First-principles data

Task: estimate the PBE+D3(BJ) result for TiCl4 (space group P2/c).
Answer: theoretical density 2.540 g cm⁻³, mean NN distance 2.256 Å, unit cell dimension a 6.106 Å, b-axis length 7.217 Å, c 5.911 Å and conventional-cell β 107.8 °
Experiment gives TiCl4 (P21/c) a density of 2.06 g/cm³ (solid).

Q: What does PBE give for ZrHfS4 (space group #7)?
A: The theoretical density is 5.346 g cm⁻³, the mean NN distance is 2.539 Å, the unit cell dimension a is 6.154 Å, the b-axis length is 6.371 Å, the c is 6.399 Å and the conventional-cell β is 99.81 °.

Task: estimate the PBEsol result for SrHF (space group #216) (+1.5% biaxial strain in the (001) plane).
Answer: theoretical density 3.645 g cm⁻³, mean NN distance 2.516 Å, shortest Sr–neighbor distance in the first coordination shell 2.516 Å, longest Sr bond length in the first coordination shell 2.516 Å and (001) out-of-plane strain -1.005 %

Task: estimate the PBE result for Zn4Sb2S (space group #123).
Answer: theoretical density 5.479 g cm⁻³, mean NN distance 2.703 Å, unit cell dimension a 5.495 Å, c 5.392 Å and average of the 6 shortest interatomic distances from the Sb site 2.730 Å

Task: estimate the PBE result for NbN (space group Fm-3m).
Answer: theoretical density 8.230 g cm⁻³, mean NN distance 2.209 Å, unit cell dimension a 4.419 Å and average of the 6 shortest interatomic distances from the Nb site 2.209 Å
In experiments on it, the density is 8.4 g/cm³ (fcc, 298 K) and a = 4.37 Å (NaCl type).

Q: What does PBE give for Hf2PbBaO6 (space group #123)?
A: The theoretical density is 9.018 g cm⁻³, the mean NN distance is 2.262 Å, the unit cell dimension a is 4.188 Å, the c is 8.372 Å and the average of the 12 shortest interatomic distances from the Pb site is 2.955 Å.

Task: estimate the PBE result for CuCr2S4 (space group C2/m) (remark: not the ground state).
Answer: theoretical density 4.559 g cm⁻³, mean NN distance 2.321 Å, unit cell dimension a 12.54 Å, b-axis length 3.361 Å, c 5.684 Å and conventional-cell β 115.8 °

Q: What does PBE+D3(BJ) give for ReSSe (space group #186)?
A: The theoretical density is 9.245 g cm⁻³, the mean NN distance is 2.435 Å, the unit cell dimension a is 3.131 Å, the c is 12.57 Å and the average of the 6 shortest interatomic distances from the Re site is 2.470 Å.

Q: What does r²SCAN give for SnAuLa (space group #186)?
A: The theoretical density is 9.553 g cm⁻³, the mean NN distance is 2.939 Å, the unit cell dimension a is 4.762 Å, the c is 8.048 Å and the average of the 3 shortest interatomic distances from the Sn site is 2.813 Å.
Experiment gives it a = 4.738, c = 7.863 Å (LiGaGe-type hexagonal, single crystal, 296 K, single-crystal XRD).

Q: What does r²SCAN give for Ag2BiAsSnS6 (space group #149)?
A: The theoretical density is 5.565 g cm⁻³, the mean NN distance is 2.666 Å, the unit cell dimension a is 6.544 Å, the c is 6.523 Å and the average of the 11 shortest interatomic distances from the Ag site is 3.156 Å.

Q: What does PBEsol give for Al2InP2Sb (space group #156)?
A: The theoretical density is 3.933 g cm⁻³, the mean NN distance is 2.431 Å, the unit cell dimension a is 4.127 Å, the c is 10.09 Å and the average of the 4 shortest interatomic distances from the Sb site is 2.645 Å.

Task: estimate the PBE result for BiF3 (space group #194).
Answer: theoretical density 8.251 g cm⁻³, mean NN distance 2.374 Å, unit cell dimension a 4.133 Å, c 7.237 Å and closest interatomic contact involving bismuth 2.370 Å
Experiment gives BiF3 (phase not stated) a density of 7.9 g/cm³.